CaI6MgV (P312, no. 149)
functional: r2SCANh
highest spin magnetic moment among all atomic sites: 2.676 μB

In (I4/mmm, no. 139), uniaxially strained by +2% along [001]
functional: PBEsol+D3(BJ)
remark: doubtful: the k-mesh, or the interpolation on it, may be too coarse
total energy per atom referenced to zero strain: 0.675 meV atom⁻¹
longitudinal stress in uniaxial tension (+) or compression (−): 0.295 GPa

Ga3Al2N5 (R3m)
functional: DFT-r2SCAN
lowest q = 0 optical phonon frequency ν_opt (minus sign if imaginary): 95.03 cm⁻¹
orientation-averaged phonon thermal conductivity at room temperature: 127.3 W/m·K
phonon thermal conductivity perpendicular to the c-axis at room temperature: 149.5 W/m·K
isotopically pure lattice thermal conductivity κ_pure at room temperature, averaged over x, y and z: 139.4 W/m·K
experimental value: Al0.4Ga0.6N (alloy, P63mc): thermal conductivity = 25 W/(m K) (300 K, 0.7 um thick HVPE film on sapphire, 3-omega)

ordered Sn0.25Si0.25Ge0.5 (Pm, no. 6), uniaxially strained by +2% along [010]
functional: PET-OMAD-S (machine-learned potential)
lowest q = 0 optical phonon frequency ν_opt (minus sign if imaginary): 36.65 cm⁻¹

Pt2Zr (Immm, no. 71), in the unit cell of NbPt2
functional: DFT-HSE06
computed VBM–CBM gap: 0.00 eV

SiGe3 (R3m), +3% biaxial strain in the (0001) plane
functional: Tersoff (force field)
volume: 23.0 Å^3/atom

AuMoTi (P4/nmm, no. 129), in the unit cell of TiNbAu
functional: DFT-PBEsol
resistivity ρ at 300 K: 20.4 μΩ-cm

GeO2 (I-42d, no. 122)
functional: DFT-r2SCAN
total (electronic + ionic) dielectric constant: 4.9
experimental value: GeO2 (P42/mnm): static permittivity = 14.5 (single crystal, in the basal plane, infrared reflectance)

C5Mo2Si3 (R3m, no. 160), under uniaxial strain of -1.5% in the [0001] direction, other dimensions fixed
functional: r2SCAN+D3(BJ)+SOC
DOS near E_F (about ±0.2 eV): 0.301 states/eV per atom

Al4FeMn3 (P4/mmm, no. 123), +3% equibiaxial strain in (110), other strain components zero
functional: HSE03
remark: doubtful: it relaxed to a cell whose proportions differ from the given one's by over 8%
computed VBM–CBM gap: 0.00 eV

Y4Zr2CN5 (C2/m)
functional: BEEF-vdW
DOS near E_F (about ±0.4 eV): 0.165 states/eV per atom
energy relative to the composition-weighted average of Y2ZrN3 and Y2ZrC3 in their P-3m1 forms: 2.376 meV atom⁻¹

ordered Sn0.75Ge0.25S0.5Se1.5 (P3m1, no. 156), uniaxially strained by +2.4% along [1-100]
functional: r2SCAN+D3(BJ)
lowest q = 0 optical phonon frequency ν_opt (minus sign if imaginary): 15.66 cm⁻¹

fct CoPt, uniaxially strained by -2.4% along [110]
functional: BEEF-vdW
net magnetization: 1.14 μB/atom
experimental value: unstrained CoPt (P4/mmm): net moment = 1.2 μB/atom

Ga2PdRu (Fm-3m, no. 225)
functional: HISS
remark: without LO-TO splitting
maximum zone-center phonon frequency (no LO-TO splitting): 200 cm⁻¹

AlAuS2 (R-3m, no. 166)
functional: rev-vdW-DF2
electron band mass: 0.31 m₀

Cl6NiSr (R-3m, no. 166)
functional: PET-MAD-S 1.6 (machine-learned potential)
bulk modulus K: 20 GPa